Calculated properties

With r2SCAN, we obtain for the (0001) surface of Zr4InC2 in P63/mmc an E_surf of 1.67 J/m^2.
Calculations on Mg₅Cd₂₄SnSe₃₀ in P1 with HSEsol yield a formation enthalpy of -0.81 eV per atom.
Calculations on Co2TiSi in Fm-3m with r2SCAN yield a largest local moment of 1.17 μ_B, a magnetisation μ0M of 0.50 T, a magnitude of the spin polarization at the Fermi level of 100 % and an energy of the lowest non-ferromagnetic order relative to the ferromagnetic state of 144 meV per magnetic atom. As measured, it has a saturation moment per atom of 0.49 μB (L2_1 Heusler, 5 K, SQUID magnetometry).
Calculations on Rh6InAl4Sn in Amm2 with r2SCAN yield an incompressibility of 186 GPa.
With r2SCAN, we obtain for ScMo(PO4)3 in R-3 a magnetic moment of 0.00 μ_B/atom.
Calculations on Ti₄IrB₃C₂ in P-3m1 with r2SCAN yield a magnetic moment of 0.00 μ_B/atom.
With r²SCAN, against HSE06's band edges, we obtain for a Fe atom occupying an In lattice site in bixbyite In₂O₃ in Ia-3 a defect donor level below the conduction band edge of 1.30 eV and a deepest defect energy level (above the VBM or below the CBM, whichever is closer) of 1.30 eV.
With r²SCAN+rVV10, we obtain for Sr2Ca5Zn2As2Se6 in P3m1 an atomic volume of 25.7 Å³/atom.
With r2SCAN, we obtain for Ca₄SnSe₂S₃ in Cmcm a formation enthalpy of -1.99 eV per atom.
With HSE06, we obtain for Be₄Si₃BC₃N in P6₃mc a calculated band-gap energy of 1.61 eV.
With r2SCAN, we obtain for Ni₂Ir₅Pt₂ in P-3m1 an incompressibility of 292 GPa.
Calculations on a (001)-oriented surface of Pt₃Si in P4/nmm with r2SCAN (remark: on the second side of (001), O next to Si, H to Pt and Si) yield a r2SCAN activation energy for dissociation of adsorbed H₂O of 0.21 eV and a r2SCAN TS energy for H₂O dissociation relative to the gas-phase molecule and clean surface of -0.21 eV.
With r²SCAN, with faces that a learned potential relaxed and DFT didn't, we obtain for NaNiVO4 in P4122 a formation energy of a 5 nm nanoparticle from MLIP-relaxed slabs (no DFT relaxation) of -2.029 eV per atom.
Calculations on LiSr₂Mg₂ScN₄ in P2₁ with r2SCAN yield a formation enthalpy of -1.02 eV per atom.
With HSE06, we obtain for MgV₂O₆ in P-3 a calculated band-gap energy of 4.06 eV.
Calculations on Zn₃TeS₂ in Cc with r²SCAN+rVV10 yield a formation enthalpy of -0.79 eV per atom.
With r2SCAN, we obtain for the (001) surface of Ba2PdSn in Pmmn an E_surf of 0.34 J/m^2.
Calculations on La₃CSb in P6₃/mmc with r2SCAN yield a crystal density of 6.63 g cm⁻³, a cohesive energy (E_coh) of 5.16 eV per atom and an electronic density of states at the Fermi level N(EF) of 0.718 per eV per atom.
With HSE06, we obtain for Na₂Li₂ZnTeO₆ in Fddd a calculated band-gap energy of 3.89 eV.
With r2SCAN, we obtain for ordered Ba₀.₅Sr₀.₅Sc₃TaOs₃Sb in P4mm an atomic volume of 21.6 Å³/atom.
Calculations on Ta₅SeS in P4/nmm with r²SCAN+D4 yield a formation enthalpy of -0.53 eV per atom.
Calculations on a (11-2)-oriented surface of TiSi₂O₆ in C2/c with r2SCAN yield an E_surf of 1.44 J/m^2.
With r2SCAN, we obtain for the (010) surface of Co2MnN3 in Imm2 an adsorption energy E_ads of H at the r2SCAN level of -0.77 eV, an OH adsorption energy (r2SCAN) of -0.17 eV and a r2SCAN adsorption energy of H relative to that of OH of -0.60 eV.
With r2SCAN, we obtain for InWO₃ in Pm-3m an atomic volume of 12.6 Å³/atom.